## Rb (rubidium) (Im-3m)
r2SCAN results
mean atomic volume: 95 Å³/atom
experiment: volume = 88.56 Å³/atom (90 K, diffraction)

## Zn<sub>2</sub>P (Fm-3m)
HSE06 results
N(E) within ~0.2 eV of E<sub>F</sub>: 0.498 states/eV per atom
average Fermi velocity: 8.187 10⁵ m/s

## MgCdZn2S4 (Amm2)
PBEsol results
E<sub>f</sub>: -0.9 eV per atom

## Al<sub>2</sub>NP (Pmn2<sub>1</sub>)
MS2 results
average electron effective mass: 0.28 m0

## Hf<sub>6</sub>NiGe<sub>2</sub> (P-62m), +0.5% uniaxial strain along [0001]
PET-OMAD-S (machine-learned potential) results
lowest Γ-point phonon frequency excluding acoustic modes (imaginary reported as negative): 92.13 1/cm

## SnSi<sub>3</sub> (P-3m1), at 6 GPa
PBEsol results
lowest Γ-point phonon frequency excluding acoustic modes (imaginary reported as negative): 42.76 1/cm
directionally averaged lattice thermal conductivity κ<sub>L</sub> at 300 K: 24.89 W m⁻¹ K⁻¹
κ<sub>ph</sub>(300 K) perpendicular to the c axis: 29.84 W m⁻¹ K⁻¹
κ<sub>L</sub> along the c axis at 300 K: 14.97 W m⁻¹ K⁻¹
κ<sub>l</sub>,avg (300 K, no isotope scattering): 26.31 W m⁻¹ K⁻¹

## K<sub>2</sub>NaPO<sub>4</sub> (I-4)
r2SCAN results
average electron effective mass: 0.50 m0

## Mo<sub>6</sub>SnPt (Pm-3)
PBEsol results
E<sub>f</sub>: -0.1 eV per atom

## GaPSiS (P3m1)
PBEsol+D3(BJ) results
remark: doubtful: the gap is so narrow that the bands may be inverted
directionally averaged hole effective mass (harmonic mean): 0.285 m0

## Al4AsSb3 (P3m1), -1.5% uniaxial strain along [0001]
r2SCAN results
lowest Γ-point phonon frequency excluding acoustic modes (imaginary reported as negative): 43.56 1/cm
directionally averaged lattice thermal conductivity κ<sub>L</sub> at 300 K: 33.31 W m⁻¹ K⁻¹
κ<sub>ph</sub>(300 K) perpendicular to the c axis: 36.63 W m⁻¹ K⁻¹
κ<sub>L</sub> along the c axis at 300 K: 26.65 W m⁻¹ K⁻¹
κ<sub>l</sub>,avg (300 K, no isotope scattering): 34.03 W m⁻¹ K⁻¹

## Zr<sub>2</sub>Ti<sub>3</sub>VO<sub>2</sub> (Imm2), -2.4% uniaxial strain along [010]
PET-MAD-S 1.6 (machine-learned potential) results
lowest Γ-point phonon frequency excluding acoustic modes (imaginary reported as negative): 118.4 1/cm

## ZnLaPt<sub>2</sub>Al<sub>2</sub> (P-3m1)
PBEsol results
computed bandgap energy: 0.0 eV